Calculated properties

We ran DFT (r2SCAN) on TiCu2K2Te4 (P4_2/mcm, tetragonal) and found that its calculated electronic band gap is 1.03 eV.

When Pd2Co6B (P4/mmm, tetragonal) is calculated with DFT (r2SCAN), the calculated electronic band gap is 0.00 eV.

When VMgO3 (Imma, orthorhombic) is calculated with r2SCAN+U, the calculated electronic band gap is 2.27 eV.

We ran hybrid DFT (HSE06) on KNaRuO4 (Pna21) and found that its calculated electronic band gap is 2.51 eV.

When InKSe2 (I4/mcm, tetragonal) is calculated with DD-r2SCANH with spin-orbit coupling, the calculated electronic band gap is 3.19 eV. Experiment gives InKSe2 (C2/c) a band gap of 2.71 eV (film, UV/visible spectroscopy).

We ran DFT (r2SCAN) on BeV6Nb2B4 (I4/mcm, tetragonal) and found that its calculated electronic band gap is 0.00 eV.

When Ta4PbO11 (R32, rhombohedral) is calculated with r2SCANh, the calculated electronic band gap is 4.45 eV. Experimentally, Ta4PbO11 (R3) has a band gap of 3.8 eV (powder).

When MoZnBa2O6 (Fm-3m, cubic) is calculated with DFT (r2SCAN), the calculated electronic band gap is 2.58 eV.